Calculated properties

tetragonal barium manganese silicide BaMn₂Si₂ [#139] by r²SCAN+rVV10 => E_f -0.41 eV/atom
LaCrGe3 [P63/mmc] by DFT-r2SCAN => maximum magnetic moment on an individual atom 2.79 μB, saturation magnetization 0.00 T, unsigned degree of spin polarisation at EF 0.0 %, energetic preference for ferromagnetism over the lowest-lying alternative ordering -58 meV per magnetic atom; vs measured: ordered moment 1.22 μB (hexagonal BaNiO3-type, for Cr, neutron diffraction), saturation moment per atom 0.25 μB (hexagonal)